La2TeI2 (R-3m): calculated and measured properties

Lattice constant a
- calculated, PBE+D3(BJ): 4.456 Å
- measured: 4.51 Å (X-ray powder diffraction)

Lattice constant c
- calculated, PBE+D3(BJ): 32.58 Å
- measured: 32.526 Å (X-ray powder diffraction)